Calculations on SrSc2HfO6 (space group Imm2) (at 8 GPa) with DFT (PBEsol) yield a calculated direct gap E_g,dir of 3.967 eV.
With SCAN, we obtain for Pb2SnTiO6 (space group No. 99) a calculated direct gap E_g,dir of 2.478 eV.
Calculations on Si3CO8 (space group No. 5) with HSE03 yield a calculated direct gap E_g,dir of 7.578 eV.
Calculations on wurtzite BAs (space group P63mc) with HSE06 hybrid DFT yield a calculated direct gap E_g,dir of 3.020 eV. As measured, BAs (F-43m) has a smallest direct gap of 4.12 eV (298 K, ellipsometry).
Calculations on ScGaAl2N4 (space group No. 99) with r2SCAN meta-GGA yield a calculated direct gap E_g,dir of 1.219 eV.
Calculations on HfSe2 (space group P42/nmc) (at 1.5 GPa) with HSE06 hybrid DFT yield a calculated direct gap E_g,dir of 0.898 eV. Experimentally, HfSe2 (1T, P-3m1) at ambient pressure has a smallest direct gap of 2.02 eV (reflectivity).
Calculations on wurtzite AlSb with HSE06 hybrid DFT yield a calculated direct gap E_g,dir of 1.568 eV. When AlSb (zincblende, F-43m) is measured, the smallest direct gap is 2.3 eV (295 K, critical point E0, electroreflectance).
Calculations on FeSi-type OsSi (space group P213) with B3LYP yield a calculated direct gap E_g,dir of 1.595 eV. As measured, it has a band gap of 0.34 eV (direct).